1. rhombohedral AlLa2LuO6 (R-3, No. 148): DFT (PBE) hole effective mass m_h* harmonically averaged over directions 1.496 mₑ
2. monoclinic Ge2O6Sn (C2, No. 5): TPSS Hill-averaged shear modulus G_H 14.86 GPa, modulus of elasticity (Hill average) 37.22 GPa, Poisson's ratio (Voigt–Reuss–Hill average) 0.252, longitudinal wave velocity of the polycrystalline aggregate 3.260 km s⁻¹, speed of sound (shear waves, polycrystal) 1.876 km s⁻¹
3. rhombohedral AlInO3 (R3, No. 146), +2.25% biaxial strain in the (0001) plane, other dimensions held: DFT (PBEsol) average nearest-neighbour interatomic distance 1.989 angstrom, minimum first-shell distance around O 1.942 angstrom, longest O–X distance (X = first-shell neighbor) 2.213 angstrom
4. rock-salt NbC (Fm-3m): DFT-LDA average volume per atom 10.9 Å³/atom; vs experimental value: volume = 11.16 Å³/atom (diffraction)
5. MnFeCoNi (Pmm2), +1.6% biaxial strain in the (001) plane, other dimensions held: DFT (PBEsol) average nearest-neighbour interatomic distance 2.396 angstrom, minimum first-shell distance around Co 2.407 angstrom, longest Co–X distance (X = first-shell neighbor) 2.490 angstrom
6. Si2GeO6 (C222), at 20 GPa: GLLB-SC hole effective mass m_h* harmonically averaged over directions 1.551 mₑ
7. orthorhombic CrSb2 (chromium diantimonide) (Pnn2, No. 34): DFT (PBE) net spin moment 0.00 Bohr magnetons per atom; vs experimental value: CrSb2 (I4/mcm): saturation moment per atom = 0.4 μB (saturation moment)
8. cubic GeO3Ti (Pm-3m, No. 221): DFT (PBEsol) average volume per atom 11.3 Å³/atom